Compound	Symmetry	System	expt.	Functional	Computed energy band gap [eV]
Y3Sc4N7	Cm	-	-	r²SCAN+rVV10	0.4
rocksalt silver bromide	-	-	band gap 2.5 eV (powder, UV-vis diffuse reflectance)	GW (G0W0 from PBE)	1.8
ordered Ba0.5Ca0.5TiO3	Fm-3m	-	-	r²SCAN	2.2
B3 beryllium sulfide	-	-	band gap 5.5 eV	HSE06@PBE	4.1
ordered Mg0.25Zn0.5Hg0.25Se	Pmm2	(001) in-plane biaxial strain of -1%	-	HSE06@PBE	1.5
aluminum nitride	-	-	band gap 6.02 eV (wurtzite, 298 K)	GW (G0W0 from PBE)	5.8
monoclinic zirconia	P21/c	under uniaxial strain of +2.4% in the [100] direction	unstrained ZrO2 (P21/c): band gap 5.5 eV	HSE06@PBE	5.5
ordered W0.5Mo0.5Se2	-	nanosheet, uniaxial strain εyy = -0.75%, y in-plane and ⊥ shortest lattice vector	-	HSE06@PBE	2.1
Hf4CN3	Cmmm	+0.5% biaxial strain in the (001) plane	-	PBE	0.0
Sn3SiC4	P-43m	-	-	GW (G0W0 from PBEsol)	2.2
PbSiC2	P3m1	-3% biaxial strain in the (0001) plane	-	LDA	1.0
ZrMoCN	P3m1	under uniaxial strain of +3% in the [0001] direction	-	LDA	0.0
ScSn2BiO6	Imm2	-	-	PBE	0.3
BaTeSe	Fmmm	(010) in-plane biaxial strain of -1%	-	HSE06@PBE	1.2
PdIrSi2	Pmm2	in the unit cell of PdNiSi2	-	PBE	0.0
zincblende magnesium selenide	-	-	band gap 4.05 eV (zinc blende, 300 K)	PBE	2.6